When ZnPbSe2 in R-3m, #166 (at 1.5 gigapascals) is calculated with PET-OMat-S (machine-learned potential), the volume per atom is 23.7 Å³/atom.

When CdLiLaAs2 in P3m1, #156 is calculated with GGA-PBEsol, the volume per atom is 23.2 Å³/atom.

When Nb2ZrSi3Ge3 in C2, #5 is calculated with r²SCAN, the volume per atom is 16.0 Å³/atom.

We ran LDA on Al6NPAs4 in Pm, #6 and found that its volume per atom is 19.4 Å³/atom.

When Pt3Fe5 in C2/m, #12 is calculated with SevenNet-0 (machine-learned potential), the volume per atom is 13.4 Å³/atom.

We ran SCAN+rVV10 on IrTl2SbO8 in Cmmm and found that its volume per atom is 12.9 Å³/atom.

When C6Al2Cl10N2S4 in P-1, #2 is calculated with r2SCAN+D3(BJ), the volume per atom is 21.8 Å³/atom. In the lab, C6Al2Cl10N2S4 (P-1) shows a volume of 22.63 Å³/atom (293 K, diffraction).

When VInBaF6 in P312, #149 is calculated with r²SCAN, the volume per atom is 19.1 Å³/atom.